{"compound": "CdZn3Te4", "space_group": "Pm", "method": "revPBE+D3", "cell volume per atom [Å^3/atom]": 30.6}
{"compound": "orthorhombic ordered Mg0.25Cd0.5Zn0.25S", "space_group": "Pmmm, orthorhombic", "method": "DFT-PBE", "cell volume per atom [Å^3/atom]": 19.2}
{"compound": "trigonal ordered Ta0.375Nb0.625N", "space_group": "P3m1, trigonal", "system": "uniaxial [0001] strain of +1.5%", "method": "DFT (r2SCAN)", "cell volume per atom [Å^3/atom]": 11.0}
{"compound": "Sn2GeSi2", "space_group": "R3m", "system": "-2% biaxial strain in the (0001) plane", "method": "DFT (LDA)", "cell volume per atom [Å^3/atom]": 24.3}
{"compound": "tetragonal NbWO5", "space_group": "I4mm, tetragonal", "method": "DFT-PBE", "cell volume per atom [Å^3/atom]": 18.6}
{"compound": "Sc2Bi2Se3", "space_group": "R-3m", "method": "PBE+D3(BJ)", "cell volume per atom [Å^3/atom]": 26.0}
{"compound": "trigonal ordered Ga0.75Al0.25N", "space_group": "P3m1, trigonal", "system": "uniaxial [0001] strain of -2.25%", "method": "GFN1-xTB (tight binding)", "cell volume per atom [Å^3/atom]": 12.7}
{"compound": "rock-salt InN", "space_group": "Fm-3m", "system": "at 10 GPa", "method": "DFT-PBEsol", "cell volume per atom [Å^3/atom]": 12.0, "observed": "InN (P63mc) at ambient pressure: volume = 15.39 Å³/atom (diffraction)"}
{"compound": "orthorhombic ordered In0.25Al0.75Sb", "space_group": "Pmm2, orthorhombic", "method": "DFT-PBE", "cell volume per atom [Å^3/atom]": 31.7}
{"compound": "monoclinic ordered Hf0.5Ti0.5Si", "space_group": "P2_1/m, monoclinic", "system": "+2.4% equibiaxial strain in (001)", "method": "DFT-PBEsol", "cell volume per atom [Å^3/atom]": 16.1}
{"compound": "monoclinic ordered Ge0.75Si1.25C", "space_group": "Pm, monoclinic", "system": "P = 10 GPa", "method": "MACE-MPA-0 (machine-learned potential)", "remark": "doubtful: it relaxed to a cell whose proportions differ from the given one's by over 8%", "cell volume per atom [Å^3/atom]": 12.9}
{"compound": "GeSi3O8", "space_group": "C2/m", "system": "+1% uniaxial strain along [001]", "method": "DFT-PBEsol", "cell volume per atom [Å^3/atom]": 8.4}
{"compound": "orthorhombic TiCO4", "space_group": "Cmmm, orthorhombic", "method": "DFT-PBEsol", "cell volume per atom [Å^3/atom]": 8.1}
{"compound": "trigonal ZnS", "space_group": "P3m1, trigonal", "method": "PET-OMAD-S+D3(BJ) (machine-learned potential)", "cell volume per atom [Å^3/atom]": 18.7, "observed": "ZnS (P63mc): volume = 19.81 Å³/atom (diffraction)"}
{"compound": "HfZrS3Se", "space_group": "P3m1", "system": "+1% uniaxial strain along [0001]", "method": "MACE-MPA-0+D3(BJ) (machine-learned potential)", "cell volume per atom [Å^3/atom]": 22.6}
{"compound": "WMo", "space_group": "R-3m", "system": "at 3 GPa", "method": "DFT-PBEsol", "cell volume per atom [Å^3/atom]": 15.7}